[r²SCAN] Ca2GaPN4 (I-4), (101) surface (remark: may be polar): surface energy γ = 1.46 J/m2
[r²SCAN] copper molybdenum oxide (Cu5Mo4O12) (C2/m, monoclinic), (111) face: surface energy γ = 0.86 J/m2
[r²SCAN] Ba8O(O2)7 (C2/m): bulk modulus K = 72 GPa
[r²SCAN] rubidium titanium oxide (RbTiO3) (P-1, triclinic), (001) face: ionisation energy = 4.36 eV
[r2SCAN+rVV10] niobium chloride (Nb3Cl7) (Cmce, orthorhombic): volume per atom = 22.8 Å^3/atom; vs experimental value: volume = 22.77 Å³/atom (diffraction)
[r2SCAN+rVV10] (510)-oriented B5AsP4 surface (C222_1, orthorhombic): ionisation energy = 5.65 eV
[r2SCAN+rVV10] strontium arsenide (Sr3As4) (Fdd2, orthorhombic): magnetic moment per atom = 0.00 Bohr magnetons per atom
[r2SCAN+U] FeAl(PO4)2 (C2, monoclinic): G-modulus = 21 GPa, Young's modulus E = 38 GPa